DFT-PBEsol predicts that Li1 Lu2 Nb1 O6 in P2_1/c (-1.6% biaxial strain in the (010) plane) has an elastic strain energy of 2.968 meV/atom and a mean in-plane stress σ∥ (positive = tensile) of -2.650 GPa.
mBEEF gives Cr1 Zn12 in Im-3 (remark: not the ground state) a density of states N(E) averaged over approximately EF ± 0.4 eV of 0.338 states/eV per atom, a spin polarisation of the electronic states near the Fermi level of 2.41 % and a largest local magnetic moment (spin contribution) of 3.569 μ_B.
PET-OMat-S (machine-learned potential) gives Ba2Cu2Te2Se in C2/m a heat of formation of -1.03 eV per atom.
PET-OMat-S (machine-learned potential) predicts that Bi1 P2 Sc3 in P6_3/mmc has a Voigt–Reuss–Hill shear modulus of 43.09 GPa, a Young's modulus E in the Hill approximation of 109.2 GPa, a stiffness matrix element C11 of 123.6 GPa, a stiffness matrix element C12 of 62.15 GPa, a stiffness matrix element C13 of 46.06 GPa and a stiffness matrix element C33 of 146.5 GPa.
DFT-PBEsol gives Ba1 Ge1 Ir1 O6 in P312 (+1% biaxial strain in the (0001) plane) a density of states N(E) averaged over approximately EF ± 0.2 eV of 0.628 states/eV per atom, a spin polarisation of the electronic states near the Fermi level of 33.43 % and a largest local magnetic moment (spin contribution) of 0.921 μ_B.
hybrid DFT (HSE06) gives In1 Pd5 Zr4 in P4/mmm (+2% uniaxial strain along [110]) an atomic volume of 18.6 Å³/atom.
hybrid DFT (HSE06) predicts that Cd2Zn2SeTe3 in Fmm2 has a crystal density of 5.580 g/cm^3, a mean nearest-neighbour distance of 2.612 Å, an a-axis lattice constant of 8.778 Å, a b of 8.822 Å, a c lattice constant of 12.56 Å and an average distance from the Zn site to its 4 nearest neighbors of 2.633 Å.
DFT-PBEsol predicts that bridgmanite (magnesium metasilicate) in Pnma has a Debye characteristic temperature from elastic data of 1047 K. In experiments on it, the Debye temperature is 1094 K (perovskite, from elastic constants, from room-temperature mean sound velocity).
DFT-PBEsol predicts that WNi7 in P-6m2 (+3% uniaxial strain along [1-100], other dimensions held) has a density of states N(E) averaged over approximately EF ± 0.2 eV of 1.038 states/eV per atom, an elastic strain energy of 11.04 meV/atom and a σ (uniaxial, tension positive) of 10.59 GPa.
DFT (LDA) gives Co3 Ga1 in Cmcm a magnetization M of 0.88 μB per atom.
GAM predicts that bismuth tungstate in Aea2 (-4.5% biaxial strain in the (001) plane) has an effective mass of electrons of 1.16 m0.
SCAN+rVV10 gives Au3 Mn1 in Pm-3m (remark: not the ground state) a heat of formation of -0.22 eV per atom.
hybrid DFT (HSE06) predicts that Ag2 Ba1 Mg1 O8 V2 in P-3 (+1.6% uniaxial strain along [0001]) has an atomic volume of 13.8 Å³/atom.
DFT-PBEsol gives Ni3 Pd1 Pt4 in I4/mmm (+1% biaxial strain in the (110) plane) a lattice strain perpendicular to the (110) planes of -0.841 %.
rSCAN predicts that chalcopyrite silver indium selenide in I-42d (+2.4% uniaxial strain along [001]) has an elastic strain energy of 1.192 meV/atom and a σ (uniaxial, tension positive) of 0.581 GPa.
DFT-PBEsol gives Ag1 Na2 P1 S4 in I-4 (on the lattice of Na2AgAsS4) a theoretical smallest direct gap of 1.842 eV.
MACE-MPA-0 (machine-learned potential) predicts that Cr3Si-type V3Ge (+5.4% shear strain between [110] and [001]) has an elastic strain energy of 7.534 meV/atom and a shearing stress of 3.493 GPa.
DFT (r2SCAN) gives Al1 Ga3 N4 in Amm2 an effective mass of electrons of 0.23 m0.
DFT-PBEsol predicts that rutile TiO2 in P42/mnm has an atomic volume of 10.3 Å³/atom. Experiment gives it a volume of 10.41 Å³/atom (diffraction).
DFT (r2SCAN) gives Al1 Ni12 Sb3 in P4/mmm an atomic volume of 12.2 Å³/atom.
SevenNet-0 (machine-learned potential) gives Mg4Rh2CoAu in R-3m a B0 of 94 GPa.
MS0 predicts that Cu4 Mg1 Ti1 in F-43m has an atomic volume of 13.3 Å³/atom.
r2SCAN+D3(BJ) predicts that C18H10Cl2O2S2 in P-1 (-3.6% uniaxial strain along [100], other dimensions held) (remark: without LO-TO splitting) has a highest phonon wavenumber at q = 0 (without LO–TO splitting) of 3217 1/cm.
rev-vdW-DF2 predicts that sulfur dioxide in Fm-3m has an atomic volume of 9.8 Å³/atom. When SO2 (Aea2) is measured, the volume is 18.45 Å³/atom (143 K, diffraction).
DFT (r2SCAN) predicts that Mg1 Na2 Se4 Sn1 in I-4 has a heat of formation of -1.06 eV per atom.
hybrid DFT (HSE06) predicts that sinoite (disilicon dinitride oxide) (+1.2% shear strain between [100] and [001]) has a mean nearest-neighbour distance of 1.661 Å, a minimum distance from O to its nearest neighbors of 1.622 Å and a longest O–neighbour distance in the first coordination sphere of 1.623 Å.
EAM (force field) predicts that Al4 Cu5 in I4/mmm (remark: without LO-TO splitting) has a highest phonon wavenumber at q = 0 (without LO–TO splitting) of 329 1/cm.
DFT (LDA) gives 2H delafossite silver aluminate a theoretical VBM–CBM gap of 1.68 eV. As measured, AgAlO2 (Pna21) has a band gap of 2.8 eV (powder).
MACE-MPA-0+D3(BJ) (machine-learned potential) gives Al4 Ga3 In1 N2 P6 in Cm (+1.2% shear strain between [100] and [010]) an elastic strain energy of 0.254 meV/atom and a shearing stress of 0.365 GPa.
DFT (r2SCAN) predicts that La3 Li3 Sb4 in I-43d has a heat of formation of -1.05 eV per atom.
DFT (r2SCAN) predicts that Ca1 N2 Zr1 in Imma has a heat of formation of -1.63 eV per atom.
DFT-PBEsol gives Y4RuNi3 in I4/mmm (I4/mmm order with 42% unlike pairs) a heat of formation of -0.34 eV per atom.